Computed values

At the PET-MAD-S 1.6 (machine-learned potential) level, Pd9AlIn2 (Immm) (under biaxial strain of +1.6% in the (001) plane) shows an energy relative to the unstrained cell of 4.073 meV/atom and a mean in-plane stress, positive in tension of 2.471 GPa. At the PBEsol level, Mn2B2Si (Cmmm) shows a density of states within about 0.2 eV of the Fermi level of 0.522 states/eV per atom. According to optB88-vdW, chalcopyrite CuGaSe2 (I-42d) (+1% biaxial strain in the (100) plane) has an energy relative to the unstrained cell of 0.936 meV/atom and a mean in-plane stress, positive in tension of 0.633 GPa. According to PBEsol, Zr2CoNi (P21/m) (at 4 GPa) has a lowest optical phonon at the zone centre (negative if imaginary) of 95.25 cm⁻¹. At the HSE06+D3(BJ) level, WSSe (R3m) (under biaxial strain of +1% in the (0001) plane) shows a computed smallest direct gap of 2.245 eV, an energy relative to the unstrained cell of 3.217 meV/atom and a mean in-plane stress, positive in tension of 3.004 GPa. Experimentally, WSSe (alloy, P63/mmc) has an optical gap of 1.77 eV (1 layer, micro-photoluminescence peak). At the PBEsol level, K3AuI2 (I4/mmm) shows an elastic constant C33 of 29.91 GPa, an elastic constant C44 of 3.07 GPa, a Poisson's ratio (Hill average) of 0.293, a longitudinal speed of sound in a polycrystal of 2.287 km/s, a transverse speed of sound in a polycrystal of 1.237 km/s and an elastic Debye temperature of 119.1 K. At the rVV10 level, TiWSe2Te2 (P3m1) shows a volume of 24.7 Å³ per atom. At the HSE06 level, Fr2Au6Se3S (Cm) shows a computed band gap of 2.47 eV.